LaAuO3 (P21/c, No. 14) by r2SCAN with the gap of HSE06, with independent particles -> highest principal refractive index at 532 nm 2.46
LiMnVF6 (P321, No. 150) by r2SCAN+U, with HSE06's ε∞ -> largest coupling of a longitudinal thickness vibration 0.0 %, largest longitudinal piezoelectric voltage coefficient 6.5 mV m/N, largest harvesting figure e31,f²/ε 1.0 GPa, largest coupling of a shear thickness vibration 0.6 %
MnFe4SiB2 (I4/mcm, No. 140) by r2SCAN meta-GGA -> energy of formation -0.28 eV per atom
MgHgTe2 (I-42d, No. 122), temperature: 600, bands: hse06, carriers: holes, doping: 19 by AMSET without the carriers' screening of phonons (r2SCAN's bands fitted to HSE06's, with spin-orbit coupling) -> mobility of holes at 600 K by AMSET 12 cm²/(V s), mobility of holes at 600 K by AMSET along the second-best axis 11 cm²/(V s), share of polar phonons in the pure crystal's scattering of holes at 600 K 96 %, rate at which polar phonons scatter holes in the pure crystal at 600 K 210.6 per ps, mobility with 10¹⁹ holes per cm³ at 600 K by AMSET 11 cm²/(V s), conductivity with 10¹⁹ holes per cm³ at 600 K by AMSET 18 S/cm
Fe2O(PO4) (C2/c, No. 15) by r2SCAN+U -> energy of formation -2.08 eV per atom
Sc3CuAl3Ge2 (P-62m, No. 189) by r2SCAN meta-GGA -> net moment 0.00 μB per atom
NiMn2Ti3(PO4)6 (R3, No. 146) by r2SCAN+U (remark: without scattering by spins) -> lattice thermal conductivity along a at 300 K by the Boltzmann equation in r2SCAN+U 2.43 W/(m K), lattice thermal conductivity along b at 300 K by the Boltzmann equation in r2SCAN+U 2.43 W/(m K), lattice thermal conductivity along c at 300 K by the Boltzmann equation in r2SCAN+U 2.12 W/(m K), lattice thermal conductivity in its best direction at 300 K by the Boltzmann equation in r2SCAN+U 2.43 W/(m K), mean lattice thermal conductivity with one isotope of each element at 300 K by the Boltzmann equation in r2SCAN+U 2.33 W/(m K)
KAu(SO4)2 (C2/c, No. 15) by r2SCAN+rVV10 -> energy of formation -1.37 eV per atom
Sc3TaOs4 (Im-3m, No. 229) by r2SCAN meta-GGA -> shear modulus 103 GPa, Young's modulus 266 GPa
La4SiO2 (R-3m, No. 166) by r2SCAN meta-GGA -> density 6.03 g/cm³, energy above competing phases 241 meV/atom, cohesive energy 5.49 eV/atom, states at Fermi level 0.42 per eV per atom
γ-Nb4N3 by r2SCAN, from the optical spectrum -> plasma energy of the free electrons 5.50 eV
cubic Laves phase ZrCo2, (211) surface by r2SCAN meta-GGA -> surface energy 2.41 J/m²
Zr2Ni (I4/mcm, No. 140) by DFT (PBEsol) -> shear modulus 25 GPa, Young's modulus 69 GPa [lab value: Zr2Ni (I4/mcm): Young's modulus = 76.82 GPa (polycrystal, film, nanoindentation)]
O3-KCrO2 by r2SCAN+U -> largest atomic moment 2.49 μB, magnetisation 0.00 T, lead of parallel spins over the best other order -2 meV per magnetic atom
YZrPt6 (P4/mmm, No. 123) by r2SCAN meta-GGA -> net moment 0.00 μB per atom
InTe (Fm-3m) by r2SCAN+rVV10 -> energy of formation -0.39 eV per atom [lab value: InTe (I4/mcm): formation enthalpy = -17.2 kcal/mol (298 K)]